First-principles data

formula & symmetry & case & method & remark & result & expt. \\
\hline
silicon dioxide (SiO$_{2}$) & #12 & gap: HSE06, wavelength: 589, thickness: 500 & r2SCAN with independent particles and HSE06's gap, at 589 nm & - & sub-direct-gap refractive index n(589 nm) 1.56; optical birefringence at λ = 589 nm (provided ħω is below the direct bandgap) 0.078 & - \\
YAgMgTe$_{3}$ & #160 & temperature: 300 & r2SCAN & - & lattice thermal conductivity κ$_{L}$ in the c direction at 300 K from the phonon BTE with the r2SCAN functional 0.97 W/m·K & - \\
full-Heusler Co$_{2}$MnAl & - & - & r2SCAN & - & ΔE$_{f}$ -0.36 eV/atom & Co2MnAl (alloy, Pm-3m): formation enthalpy -110.4 kJ/mol (298 K, high-temperature direct synthesis calorimetry) \\
In$_{5}$As$_{3}$P$_{2}$ & #44 & - & HSE06 & - & calculated direct band gap 0.78 eV & In5As3P2 (alloy, F-43m): band gap 0.79 eV (film, 77 K, photoluminescence) \\
half-Heusler TiPtSb & - & - & LDA & - & magnetization M 0.29 Bohr magnetons per atom & - \\
w-boron nitride & #186 & - & HSE06 & - & ΔE$_{f}$ -1.27 eV/atom & formation enthalpy -262 kJ/mol, or -1.36 eV/atom (w-BN (wurtzitic), 298 K, derived from measured w-BN to h-BN transformation enthalpy, differential scanning calorimetry) \\
AlTiBO5 & P21/c & - & r2SCAN+U, quasi-harmonic to first order & - & average linear thermal expansion coefficient at 300 K (r2SCAN+U) 4.8 ppm/°C; average linear CTE (300–1000 K, r2SCAN+U) 6.6 ppm/°C; r2SCAN+U Grüneisen parameter γ at 300 K 0.98; product of volumetric thermal expansion coefficient and isothermal bulk modulus at 300 K (r2SCAN+U) 2.72 MPa/K & - \\
calcium digermanide (CaGe$_{2}$) & #164 & (11$\bar{2}$2) face & r2SCAN & - & WF 3.43 eV & - \\
Mo$_{2}$Ga$_{2}$C & #194 & - & r2SCAN with the coupling to phonons & - & Sommerfeld coefficient γ (r2SCAN, SOC-corrected where applicable) 5.32 mJ/(mol K²) & - \\
Sc4Zr3O12 & P-1 & (01-2) surface & r2SCAN & - & surface energy 1.18 J/m² & - \\
BaSr$_{3}$Zn$_{4}$Sn$_{19}$ & #160 & - & r2SCAN+rVV10 & - & bulk modulus 43 GPa & - \\
Lu$_{5}$Zr$_{3}$Co$_{16}$ & #115 & - & r2SCAN, quasi-harmonic to first order & - & r2SCAN-calculated average linear thermal expansivity at T = 300 K 11.0 ppm/°C; average linear thermal expansion coefficient from 300 to 1000 K calculated with r2SCAN 11.5 ppm/°C; thermodynamic Gruneisen parameter γ$_{th}$ at T = 300 K from the r2SCAN meta-GGA 1.56; r2SCAN thermal pressure coefficient at 300 K 4.32 MPa/K & - \\
TiWN$_{2}$ & #123 & - & r2SCAN & - & rms electron velocity at the Fermi level 7.31 10⁵ m/s; intraband plasma frequency for a-axis polarisation 8.81 eV; plasma frequency for light polarized along b 8.81 eV; c-axis plasma energy ħω_p 8.26 eV & - \\
Ga$_{2}$SbAs & #122 & - & r2SCAN+rVV10 & - & magnetization M 0.00 Bohr magnetons per atom & - \\
YScSe$_{2}$ & #160 & - & anisotropic Eliashberg theory in r2SCAN & - & T$_{c}$ (anisotropic Eliashberg, r2SCAN, any SOC correction included) 0.0 K & - \\
lanthanum beryllate (La$_{2}$Be$_{2}$O$_{5}$) & #15 & - & DD-r2SCANH with spin-orbit coupling & - & bandgap difference (lowest direct − fundamental, DD-r2SCANH) 0.03 eV & - \\
KNaTaWO6 & R3m & - & PBEsol & - & magnetization M 0.00 Bohr magnetons per atom & - \\
lithium vanadium disulfide (LiVS$_{2}$) & #166 & - & r2SCAN+rVV10 & - & theoretical density 3.24 g/cc; energy relative to competing phases 16 meV atom⁻¹; cohesive energy of the solid 4.54 eV/atom & - \\
W$_{3}$BS$_{8}$ & #26 & - & HSE06 & - & calculated direct band gap 2.33 eV; calculated E$_{g}$ (with SOC) 2.09 eV & - \\
niobium diboride (NbB$_{2}$) & #141 & - & r2SCAN & - & theoretical density 6.88 g/cc; energy relative to competing phases 19 meV atom⁻¹; cohesive energy of the solid 7.01 eV/atom; DOS at E$_{F}$ 0.33 per eV per atom & NbB2 (P6/mmm): cohesive energy 480.3 kcal/mol (derived from formation enthalpy at 298 K); NbB2 (hexagonal, P6/mmm): density 6.98 g/cm³ \\
MgTaN$_{2}$ (0 0 1) & #141 & - & r2SCAN & - & surface energy 1.34 J/m² & - \\
CaPb$_{5}$ & #164 & spin-orbit: if heavy & Eliashberg theory (on r2SCAN's linear response, with PBEsol's spin-orbit correction) & - & isotropic Eliashberg T$_{c}$ 5.8 K; T$_{c}$ (anisotropic Eliashberg, r2SCAN, any SOC correction included) 5.8 K; EPC constant λ 1.58; ω$_{log}$ (r2SCAN, with any SOC correction) 4.3 meV; Sommerfeld coefficient γ (r2SCAN, SOC-corrected where applicable) 17.68 mJ/(mol K²); London magnetic penetration depth of the defect-free crystal (r2SCAN plus any SOC correction) 94 nm & - \\
Tl$_{2}$Ga$_{3}$Al$_{3}$Te$_{10}$ & #155 & - & r2SCAN & - & magnetization M 0.00 Bohr magnetons per atom & - \\
lithium iodide (LiI) & #139 & - & r2SCAN+D4 & without LO-TO splitting & ω$_{max}$(Γ) 411 cm⁻¹ & LiI (Fm-3m): highest zone-centre phonon 144 cm⁻¹ (film, far-infrared transmission) \\
chalcopyrite AgFeSe$_{2}$ & - & - & r2SCAN & - & atomic volume 24.0 A^3/atom & - \\
Cr$_{16}$O$_{23}$ & #3 & - & r2SCAN+U & - & theoretical density 5.15 g/cc; energy relative to competing phases 44 meV atom⁻¹ & - \\
FeTi$_{6}$TaO$_{16}$ & #12 & - & PBEsol+U, on the structure from r2SCAN+U & - & optical permittivity ε$_{opt}$ 7.65 & - \\
CsIn$_{2}$Sb$_{2}$ & #164 & - & r2SCAN+rVV10 & - & ΔE$_{f}$ -0.37 eV/atom & - \\
NaGdTiMoO$_{6}$ & #4 & - & r2SCAN+U & the magnetic order is undecided & maximum on-site magnetic moment 6.85 Bohr magnetons; saturation magnetization 0.00 T; energy of the lowest non-ferromagnetic order relative to the ferromagnetic state -9 meV per magnetic atom & - \\
Sc$_{7}$ZrNb$_{2}$N$_{10}$ & #166 & - & r2SCAN & - & atomic volume 11.2 A^3/atom & - \\
2H-niobium disulphide & - & - & r2SCAN+rVV10 & - & atomic volume 19.5 A^3/atom & - \\
YPb$_{3}$ & #221 & - & r2SCAN & - & ΔE$_{f}$ -0.37 eV/atom & formation enthalpy -112.1 kJ/mol (direct isoperibol calorimetry) \\